With DFT-r2SCAN, we obtain for perovskite LaNiO₃ [R3̄c] a net magnetic moment μ of 0.2 μB/atom. With DFT (LDA), we obtain for VO₂(R) a net magnetic moment μ of 0.3 μB/atom. Calculations on Ni₄SnSiO₈ [F4̄3m] (at 8 GPa) with PBEsol+SOC yield a net magnetic moment μ of 0.6 μB/atom. Calculations on Pb₂NiN₂ [Fmmm] with DFT-PBEsol (remark: doubtful: it relaxed to a cell whose proportions differ from the given one's by over 8%) yield a net magnetic moment μ of 0.0 μB/atom. With DFT-HSE06, we obtain for LaCoGe [P4/nmm] a net magnetic moment μ of 0.6 μB/atom. Calculations on MnCoNiCd [F-43m] with LDA+SOC yield a net magnetic moment μ of 1.1 μB/atom. With DFT-HSE06, we obtain for Co₅NiAl₂ [I4/mmm] a net magnetic moment μ of 1.1 μB/atom. With rVV10, we obtain for Co₂CrSe₄ [P4̄2m] a net magnetic moment μ of 0.3 μB/atom. Calculations on MgYFe₄ [F4̄3m] with DFT-r2SCAN yield a net magnetic moment μ of 1.5 μB/atom. Calculations on NbTi₂ [Fd3̄m] with optB88-vdW yield a net magnetic moment μ of 0.5 μB/atom. With HISS, we obtain for Ta2NbVS8 [Pmm2] (remark: doubtful) a net magnetic moment μ of 0.0 μB/atom. Calculations on Rb₂VCl₃F [Immm] (+0.8% uniaxial strain along [001]) with DFT-HSE06 (remark: not the ground state) yield a net magnetic moment μ of 0.4 μB/atom. With TPSS, we obtain for isoferroplatinum (FePt₃) (-1.5% uniaxial strain along [110]) (remark: not the ground state) a net magnetic moment μ of 1.1 μB/atom. Measurements on unstrained Fe0.25Pt0.75 (alloy, Fm-3m) find a saturation moment per atom of 0.94 μB (4.2 K, magnetization). Calculations on TaNb₅Fe₂ [I4/mmm] with LDA (VWN) yield a net magnetic moment μ of 0.1 μB/atom. With DFT (LDA), we obtain for VSe₂ [R3m] a net magnetic moment μ of 0.2 μB/atom. With DFT-r2SCAN, we obtain for ScNb₂Mn₃ [P4/mmm] (at 2 GPa) (remark: doubtful: the run may have ended in a false, metastable or unconverged electronic or spin state) a net magnetic moment μ of 0.3 μB/atom. Calculations on Hf₂Mn₃Ir [R3̄m] (-2% biaxial strain in the (11-20) plane) with DFT-r2SCAN (remark: not the ground state) yield a net magnetic moment μ of 1.2 μB/atom. Calculations on PtTiCuAl [P42/mmc] with optPBE-vdW yield a net magnetic moment μ of 0.2 μB/atom. With r²SCAN+rVV10, we obtain for MnS₂ [R3̄m] (+3.6% biaxial strain in the (0001) plane) a net magnetic moment μ of 1.0 μB/atom. With r²SCAN+SOC, we obtain for CsCl-type CoHf (on the lattice of CoIn) a net magnetic moment μ of 0.5 μB/atom. Calculations on CoPd₃ [Pm3̄m] with MVS yield a net magnetic moment μ of 0.8 μB/atom. Experimentally, CoPd3 (phase not stated) has a saturation moment per atom of 0.85 μB (extrapolated to 0 K and infinite field, magnetic induction). Calculations on Hf₄CoAg [P4/mmm] with WC yield a net magnetic moment μ of 0.1 μB/atom. With rVV10, we obtain for MnSF [P3m1] (remark: not the ground state) a net magnetic moment μ of 1.3 μB/atom. With DFT-HSE06, we obtain for antiperovskite Mn4N [Pm-3m] (+1.5% uniaxial strain along [001], other dimensions held) a net magnetic moment μ of 3.1 μB/atom. Measurements on unstrained Mn4N (Pm-3m) find a saturation moment per atom of 0.24 μB (0 K, magnetization).